Calculated properties

## W-Al compound WAl (P-6m2)
AM05 results
volume: 15 Å³ per atom

## GeSi3 (R-3m)
PET-OMAD-S (machine-learned potential) results
lowest ω_opt(Γ) (< 0 if imaginary): -75.33 cm⁻¹

## lonsdaleite Si, (10-10) biaxial strain, ε = -0.5%
DFT-PBE results
harmonic mean of the directional hole effective masses: 0.263 m_e
energy relative to the unstrained structure: 0.668 meV/atom
mean in-plane normal stress in the tension-positive convention: -1.055 GPa
expt.: unstrained Si (Fd-3m): hole mass 0.49 m_e (300 K)

## TiPtSi (titanium platinum silicide) (Pnma)
r2SCAN+rVV10 results
lowest ω_opt(Γ) (< 0 if imaginary): 77.68 cm⁻¹

## W-Mo-Zn compound WMoZn12 (R-3m), (0001) biaxial strain, ε = -1.5%
PW91 results
largest single-site spin moment (m_max): 0.182 μB
energy relative to the unstrained structure: 6.598 meV/atom
mean in-plane normal stress in the tension-positive convention: -3.889 GPa

## PtGe4 (platinum germanide) (P4/nbm)
MACE-MPA-0 (machine-learned potential) results
remark: without LO-TO splitting
highest phonon wavenumber at q = 0 (without LO–TO splitting): 168 cm⁻¹

## In2BAs3 (Imm2)
PET-OMat-S (machine-learned potential) results
remark: without LO-TO splitting
highest phonon wavenumber at q = 0 (without LO–TO splitting): 575 cm⁻¹

## TiO2 (P3221)
DFT-r2SCAN results
calculated lowest direct bandgap: 3.979 eV
expt.: TiO2 (anatase, I41/amd): smallest direct gap 3.5 eV

## LiSnVF6 (P312)
PBE+U results
largest single-site spin moment (m_max): 1.890 μB

## MoSeTe (P3m1), +1.5% biaxial strain in (0001), no Poisson relaxation
PBE+D3(BJ) results
energy relative to the unstrained structure: 5.485 meV/atom
mean in-plane normal stress in the tension-positive convention: 2.734 GPa

## ScGaAl2N4 (scandium gallium aluminum nitride) (Pm), +5.4% [001]/[010] shear strain
PW91 results
CBM effective mass: 0.31 m_e

## MoSSe (Cm)
PBE+D3(BJ) results
minimum distance from Mo to its nearest neighbors: 2.393 angstrom
maximum first-shell bond length around molybdenum: 2.531 angstrom

## cubic CsO4Cl
DFT-PBE results
remark: without LO-TO splitting
highest phonon wavenumber at q = 0 (without LO–TO splitting): 1013 cm⁻¹

## EuPd2Ge2 (europium palladium germanide) (P4/nmm)
DFT-PBE results
magnetization M: 1.4 μB/atom

## In4N3Cl3, free-standing 2D crystal
DFT (LDA) results
remark: doubtful
IP: 5.8 eV

## Ta2SiC (P4/mmm)
DFT-PBE results
lowest ω_opt(Γ) (< 0 if imaginary): -28.04 cm⁻¹

## PdPtCo2O4 (palladium platinum cobalt oxide) (C2/m), (100) biaxial strain, ε = -1.5%
DFT-PBEsol results
near-Fermi-level density of states (DOS, window half-width ≈ 0.2 eV): 0.200 states/eV per atom
mean in-plane normal stress in the tension-positive convention: -6.735 GPa

## ZrSnS2Se2, free-standing 2D crystal
DFT-PBEsol results
remark: doubtful
work function φ: 6.1 eV

## W3MoS3Se5 (P3m1), -2% uniaxial strain along [11-20]
PBE+D3(BJ) results
volume: 19 Å³ per atom

## Pt
DFT (LDA) results
incompressibility: 309 GPa
expt.: bulk modulus 278.3 GPa (fcc)

## LuNbP2I2 (Pm), +1.5% biaxial strain in the (100) plane
HSE06@PBE results
calculated band-gap energy: 1.9 eV

## monoclinic Li2MnO3, 12 GPa
DFT-r2SCAN results
largest single-site spin moment (m_max): 2.690 μB
expt.: Li2MnO3 (C2/m): ordered moment 2.29 μB (for Mn, roughly, at 10 K, by neutron diffraction, on a single crystal)

## ZrSnS4 (zirconium tin sulfide), free-standing 2D crystal
DFT-PBEsol results
electron affinity χ: 6.3 eV

## tetragonal CsO2, 4 GPa
DFT-r2SCAN results
lowest ω_opt(Γ) (< 0 if imaginary): 181.3 cm⁻¹

## GeBi2Te4, sheet, +2% biaxial strain in its plane
DFT-HSE06 results
remark: doubtful
IP: 5.6 eV

## Rh4SiAs (R-3m)
PET-OMat-S (machine-learned potential) results
volume: 15 Å³ per atom

## K2ClBr (R-3m), (0001) biaxial strain, ε = +1%
DFT (LDA) results
volume: 30 Å³ per atom

## HfTa3C4 (Pm-3m), +3% biaxial strain in the (111) plane, other dimensions held
DFT-PBEsol results
near-Fermi-level density of states (DOS, window half-width ≈ 0.2 eV): 0.303 states/eV per atom

## TiSn3O8 (titanium tin oxide) (Immm)
DFT-PBE results
lowest ω_opt(Γ) (< 0 if imaginary): 98.15 cm⁻¹

## In2TeSe, free-standing 2D crystal, ε_biax = +1.5% in plane
HSEsol results
remark: doubtful: the step to a band edge, which was taken from another method's bands, may not hold here
IP: 5.9 eV

## HfSn3O8 (C2/m)
DFT-PBEsol results
calculated lowest direct bandgap: 1.892 eV

## AuSb4 (gold antimonide) (C2/c)
DFT-r2SCAN results
volume: 28 Å³ per atom